With DFT-r2SCAN, we obtain for ordered In0.2Ga0.4Al0.4As [Cm, monoclinic] ((001) biaxial strain, ε = +1%) a calculated Eg of 1.22 eV.
Calculations on WV3O8 [Cmmm] with DFT-PBE yield a calculated Eg of 0.00 eV.
Calculations on LiBaAs [P-6m2] (+1.2% biaxial strain in the (0001) plane) with RPBE yield a calculated Eg of 0.70 eV.
Calculations on Hf3TiN4 [I4/mmm] (+1.2% biaxial strain in the (001) plane) with DFT-PBE yield a calculated Eg of 0.00 eV.
Calculations on silica [C2/c, monoclinic] with HSE06@PBE yield a calculated Eg of 7.41 eV. Measurements on SiO2 (α-quartz, P3121) find a band gap of 8.9 eV.
With PBEsol0, we obtain for SiGe [P3m1] (+1.6% biaxial strain in the (0001) plane, other dimensions held) a calculated Eg of 1.44 eV. Experiment gives Si0.5Ge0.5 (alloy, amorphous) an optical gap of 1.45 eV (film, hydrogenated a-Si,Ge:H, about 50 at.% Ge, glow discharge, Tauc plot).
With PBE0@PBE, we obtain for ordered Cd0.5Zn0.5Al2O4 [F-43m, cubic] a calculated Eg of 5.49 eV.
Calculations on Ge5Si3 [P3m1] with vdW-DF-cx yield a calculated Eg of 0.26 eV.
Calculations on ordered Cd0.75Mg0.25S0.5Se0.5 [P3m1, trigonal] with DFT-HSE06 yield a calculated Eg of 2.02 eV.
With DFT-r2SCAN, we obtain for alpha-Ga4GeO8 [C2/m] a calculated Eg of 2.81 eV.
With BLYP, we obtain for M'-yttrium tantalate a calculated Eg of 3.93 eV. When YTaO4 (P2/c) is measured, the band gap is 5.1 eV (powder, absorption edge and luminescence excitation).
With DFT-PBE, we obtain for Nb3AlC2 [P63/mmc, hexagonal] a calculated Eg of 0.00 eV.
With DFT-PBE, we obtain for In3PAsBi [Imm2] a calculated Eg of 0.00 eV.
Calculations on zinc tin arsenide [P-4m2, tetragonal] with DFT-HSE06 yield a calculated Eg of 0.19 eV. In experiments on ZnSnAs2 (sphalerite), the band gap is 0.7 eV (298 K, approximate, high-temperature form).
Calculations on Pb2ZrNbO6 [P4/mmm, tetragonal] (-2.25% uniaxial deformation along [001]) with SCAN yield a calculated Eg of 0.00 eV.
Calculations on NbAsI [Cm, monoclinic] (-4.5% uniaxial deformation along [100]) with DFT-PBE yield a calculated Eg of 0.00 eV.
Calculations on wurtzite boron arsenide [P63mc, hexagonal] ((0001) biaxial strain, ε = +1.2%) with HSE06@PBE yield a calculated Eg of 1.72 eV. Measurements on unstrained BAs (zincblende, F-43m) find a band gap of 1.82 eV.
Calculations on Y3GaN4 [C2/m] (at 6 GPa) with mBJ yield a calculated Eg of 1.69 eV.
With HSE06@PBE, we obtain for lithium bismuthate [R-3c, rhombohedral] a calculated Eg of 1.69 eV. As measured, LiBiO3 (Pccn) has an optical gap of 1.63 eV (diffuse reflectance).
Calculations on an isolated sheet of PtSSe (same cell size and shape as SnSSe) with DFT-r2SCAN yield a calculated Eg of 1.50 eV.
With DFT-PBE, we obtain for KScSn2O6 [Amm2, orthorhombic] a calculated Eg of 0.93 eV.
With DFT-PBE, we obtain for lead metastannate [P4mm, tetragonal] a calculated Eg of 0.86 eV. In experiments on PbSnO3 (Fd-3m), the band gap is 2.8 eV (powder, UV-vis diffuse reflectance).
Calculations on Sr3GeS [P3m1, trigonal] (+3% biaxial strain parallel to (0001), zero out-of-plane strain) with AM05 yield a calculated Eg of 0.27 eV.
Calculations on IrSi2 [Fm-3m] (-2.4% uniaxial strain along [001]) with AM05 yield a calculated Eg of 0.00 eV.